Simulation summary

[DFT-r2SCAN] B2 AuMg: volume = 18 Å³ per atom [observed: volume = 17.48 Å³/atom (diffraction)]
[DFT (LDA)] BaAgTeF in P4/nmm: formation energy = -2.0 eV per atom
[DFT-PBE] ordered InSb0.75As0.25 in No. 215: energy of mixing from InAs and InSb in the F-43m structure = 14.84 meV/atom
[DFT-PBE] TiMoN2 in P-6m2: formation energy = -1.0 eV per atom
[DFT-PBEsol] Nb2ZrHfN4 in No. 187: density of states within about 0.2 eV of the Fermi level = 0.372 states/eV per atom, shear modulus (Hill average) = 171.1 GPa, Young's modulus (Hill average) = 431.7 GPa, elastic constant C11 = 546.9 GPa, elastic constant C12 = 188.9 GPa, elastic constant C13 = 161.8 GPa
[DFT-PBEsol] rock salt tantalum monocarbide in No. 225: density of states within about 0.4 eV of the Fermi level = 0.307 states/eV per atom, Drude plasma energy (mean over directions) = 8.293 eV, resistivity times mean free path, ρλ (mean over directions) = 6.933 10⁻¹⁶ Ω m² [observed: plasma energy = 7.9 eV (fit to optical phase data)]
[PET-OMat-S (machine-learned potential)] AlBNP in No. 156, -1% [11-20] uniaxial strain: energy relative to the unstrained cell = 1.247 meV/atom, uniaxial stress, positive in tension = -3.349 GPa
[optB88-vdW] CsCl-type AuY (remark: without LO-TO splitting): highest zone-center phonon frequency = 101 cm⁻¹
[optB88-vdW] L11 CuNi in No. 166: mean Fermi velocity = 3.447 10⁵ m/s
[DFT-PBEsol] zinc-blende BP in F-43m, at 3 GPa: volume = 11 Å³ per atom [observed: BP (F-43m) at ambient pressure: volume = 11.77 Å³/atom (diffraction)]
[PBEsol on HSE06 bands+SOC] B2AlN3 in No. 119: electron mobility at 300 K (mean over directions) = 540.1 cm²/(V s), electron mobility at 300 K (in the basal plane) = 492.2 cm²/(V s), electron mobility at 300 K (along c) = 635.9 cm²/(V s), hole mobility at 300 K (mean over directions) = 81.10 cm²/(V s), hole mobility at 300 K (in the basal plane) = 87.96 cm²/(V s), hole mobility at 300 K (along c) = 67.39 cm²/(V s)
[PET-OMat-S (machine-learned potential)] titanium diantimonide (TiSb2) in No. 140, under biaxial strain of +1% in the (001) plane: volume = 22 Å³ per atom [observed: unstrained TiSb2 (I4/mcm): volume = 21.51 Å³/atom (293 K, diffraction)]
[DFT (LDA)] InOF in R-3m: mean electron effective mass = 0.20 electron masses
[DFT-PBEsol] nickel monosulfide (NiS) in No. 194, in the NiSe lattice: net magnetic moment = 0.0 μB per atom
[DFT-PBEsol] GaAl2Sb2As in I-4m2: formation energy = -0.2 eV per atom
[DFT-PBEsol] Al6Cu in No. 148: calculated band gap = 0.0 eV